Computed values

Q: What does r2SCAN meta-GGA give for a random alloy of Mg0.125Cu0.875WO4 (P2/c) (remark: The cell didn't keep the structure that is given, since it was strained by 7%, so its values are those of a distorted form)?
A: The cell volume per atom is 11 A^3/atom.

Task: estimate the r2SCAN+rVV10 result for C$_{2}$F$_{3}$Sc$_{4}$ (#164).
Answer: cell volume per atom 13 A^3/atom

Task: estimate the r2SCAN+rVV10 result for Cl$_{6}$F$_{2}$Ir (#14).
Answer: cell volume per atom 22 A^3/atom

Task: estimate the r2SCAN+rVV10 result for InSeTeY (#160).
Answer: cell volume per atom 31 A^3/atom

Q: What does r2SCAN meta-GGA give for BiO$_{11}$Sr$_{2}$V$_{3}$ (#2)?
A: The cell volume per atom is 14 A^3/atom.

Q: What does r2SCAN meta-GGA give for Ir3Si5 (P21/c)?
A: The cell volume per atom is 15 A^3/atom.

When SeZr2 (Pnnm) is measured, the volume is 19.91 Å³/atom (diffraction).
Q: What does r2SCAN meta-GGA give for SeZr$_{2}$ (#58)?
A: The cell volume per atom is 20 A^3/atom.

Task: estimate the r2SCAN+rVV10 result for Ca$_{2}$LaRu (#63).
Answer: cell volume per atom 31 A^3/atom

Task: estimate the r2SCAN meta-GGA result for a random substitutional alloy of CoFeMnAl (#225) (remark: The cell didn't keep the structure that is given, since it was strained by 4%, so its values are those of a distorted form).
Answer: cell volume per atom 12 A^3/atom

Q: What does r2SCAN+U give for BaNi$_{4}$O$_{8}$ (#166)?
A: The cell volume per atom is 14 A^3/atom.

As measured, BaCu2SnSe4 (Ama2) has a volume of 26.37 Å³/atom (298 K, diffraction).
Task: estimate the r2SCAN+rVV10 result for barium copper tin selenide (#40).
Answer: cell volume per atom 26 A^3/atom

Q: What does r2SCAN meta-GGA give for chalcopyrite As$_{2}$BeSi (#122)?
A: The cell volume per atom is 19 A^3/atom.